{"compound": "ordered Mg0.8Cd0.2Te", "space_group": "R3m", "method": "PBE0+SOC", "computed bandgap energy [eV]": 2.93}
{"compound": "AuCuLu10", "space_group": "I4/mmm", "system": "+1.2% uniaxial strain along [001]", "method": "SOGGA", "computed bandgap energy [eV]": 0.00}
{"compound": "Pb3Sn2Si3", "space_group": "Amm2", "method": "r2SCAN+SOC", "computed bandgap energy [eV]": 0.00}
{"compound": "SrLa2TiO6", "space_group": "C2/m", "method": "hybrid DFT (HSE06)", "computed bandgap energy [eV]": 4.67}
{"compound": "GaMnInF6", "space_group": "P312", "system": "+3% biaxial strain in the (0001) plane", "method": "GW (G₀W₀@r2SCAN)", "computed bandgap energy [eV]": 6.22}
{"compound": "zinc cyanamide", "space_group": "R-3m", "method": "hybrid DFT (HSE06)", "computed bandgap energy [eV]": 3.41, "measured": "ZnCN2 (I-42d): band gap = 4.32 eV (indirect gap)"}
{"compound": "Ba2SrInC", "space_group": "P4/mmm", "method": "MS2", "computed bandgap energy [eV]": 0.00}
{"compound": "ScHgRbF6", "space_group": "P312", "system": "-1.2% uniaxial strain along [11-20]", "method": "hybrid DFT (HSE06)", "computed bandgap energy [eV]": 5.41}
{"compound": "ZrCu2Si2", "space_group": "Fmmm", "method": "hybrid DFT (HSE06)", "computed bandgap energy [eV]": 0.00}
{"compound": "A15 AuTa3", "space_group": "Pm-3n", "method": "PBEsol+SOC", "computed bandgap energy [eV]": 0.00, "measured": "band gap = 0 eV (A15, a metal, no gap)"}
{"compound": "Cd2SiSeS3", "space_group": "P1", "method": "hybrid DFT (HSE06)", "computed bandgap energy [eV]": 2.80}
{"compound": "HgCdMg2Se4", "space_group": "Pm", "system": "+1% biaxial strain in the (100) plane", "method": "DD-RSH-CAM", "computed bandgap energy [eV]": 2.29}
{"compound": "Pb3SeTe2", "space_group": "Immm", "system": "+2% biaxial strain in the (001) plane", "method": "LC-ωPBE", "computed bandgap energy [eV]": 4.32}
{"compound": "ordered Hf0.75Ti0.25O2", "space_group": "P-43m", "method": "TM", "computed bandgap energy [eV]": 3.48}
{"compound": "ordered GaP0.6As0.4", "space_group": "Imm2", "method": "hybrid DFT (HSE06)", "computed bandgap energy [eV]": 2.07, "measured": "GaP0.6As0.4 (alloy, F-43m): band gap = 2.1 eV (300 K)"}
{"compound": "InZnScLu", "space_group": "I4/mmm", "system": "+3% biaxial strain in the (110) plane, other dimensions held", "method": "DFT (r2SCAN)", "computed bandgap energy [eV]": 0.00}
{"compound": "Co2AsPO8", "space_group": "P-1", "method": "HSE06+D3(BJ)", "computed bandgap energy [eV]": 4.30}
{"compound": "AlPt4Ge3", "space_group": "Pm", "method": "DFT (r2SCAN)", "computed bandgap energy [eV]": 0.00}
{"compound": "AlPdTi", "space_group": "P6_3/mmc", "system": "-1% biaxial strain in the (0001) plane", "method": "r2SCAN+SOC", "computed bandgap energy [eV]": 0.00}
{"compound": "barium hexafluoroiridate(IV)", "space_group": "R-3m", "system": "+1.5% biaxial strain in the (11-20) plane, other dimensions held", "method": "DFT-LDA", "computed bandgap energy [eV]": 0.00}
{"compound": "NbW2Pt3", "space_group": "P4/mmm", "method": "hybrid DFT (HSE06)", "computed bandgap energy [eV]": 0.00}
{"compound": "SnZn2AuSr", "space_group": "I4mm", "method": "SG4", "computed bandgap energy [eV]": 0.00}
{"compound": "CrTi2Mg", "space_group": "P4/mmm", "method": "DFT (PBEsol)", "computed bandgap energy [eV]": 0.00}
{"compound": "MgCu2SnTe4", "space_group": "I-42m", "method": "r2SCAN+rVV10", "computed bandgap energy [eV]": 0.40}
{"compound": "AlSiCN", "space_group": "P3m1", "system": "-2.4% uniaxial strain along [11-20], other dimensions held", "method": "hybrid DFT (HSE06)", "computed bandgap energy [eV]": 4.25}
{"compound": "InAl2As3", "space_group": "Imm2", "method": "DFT (r2SCAN)", "computed bandgap energy [eV]": 1.63}
{"compound": "SnPdY", "space_group": "P-62m", "method": "hybrid DFT (HSE06)", "computed bandgap energy [eV]": 0.00}
{"compound": "Au2BaSiTe3Se", "space_group": "P1", "system": "+1.6% uniaxial strain along [100], other dimensions held", "method": "DD-r2SCANH", "computed bandgap energy [eV]": 1.78}
{"compound": "AlAgMg2Se4", "space_group": "I-42m", "system": "+2.4% biaxial strain in the (001) plane, other dimensions held", "method": "HISS", "computed bandgap energy [eV]": 3.12}
{"compound": "thallium(I) fluoride", "space_group": "P4/nmm", "system": "at 1.5 GPa", "method": "hybrid DFT (HSE06)", "computed bandgap energy [eV]": 3.42}
{"compound": "PtNb4", "space_group": "Fmmm", "method": "hybrid DFT (HSE06)", "computed bandgap energy [eV]": 0.00}
{"compound": "InAl2PAs2", "space_group": "Immm", "method": "hybrid DFT (HSE06)", "computed bandgap energy [eV]": 0.00}